Computed values

monoclinic Cu2ZrSe3 in C2/m, No. 12 by r²SCAN → density 5.93 g/cc, energy relative to competing phases -20 meV/atom, cohesion energy 4.40 eV atom⁻¹
LuPt2Cu3 in R3m, (11-23) surface by r2SCAN+rVV10 → surface energy σ 2.0 J m⁻²
Bi2Ga4O9 in P21212 by DD-r2SCANH with spin-orbit coupling → calculated VBM–CBM gap 4.9 eV; vs lab value: Bi2Ga4O9 (Pbam): band gap = 2.75 eV (powder)
monoclinic Ti5Rh6Ge in P2/m, No. 10 by r²SCAN → ΔEf -0.8 eV atom⁻¹
Sr4RuO6 in R-3c by r²SCAN → volume per atom 15 Å³ per atom
triclinic AgAlSi3O8 (01-1) surface in P-1, No. 2 by r²SCAN (remark: perhaps lowered by a distortion) → surface energy σ 1.3 J m⁻²
eta-Hf3N2 in R-3m, dilute W solute by GGA-PBEsol → enthalpy of dissolution per W atom 1.36 eV, heat of solution of tungsten at its solubility limit 1.45 eV, W impurity relaxation volume Ω_rel -5.5 Å^3
Sc3MoN4 in P2/c, (10-1) surface by r²SCAN → surface energy σ 1.4 J m⁻²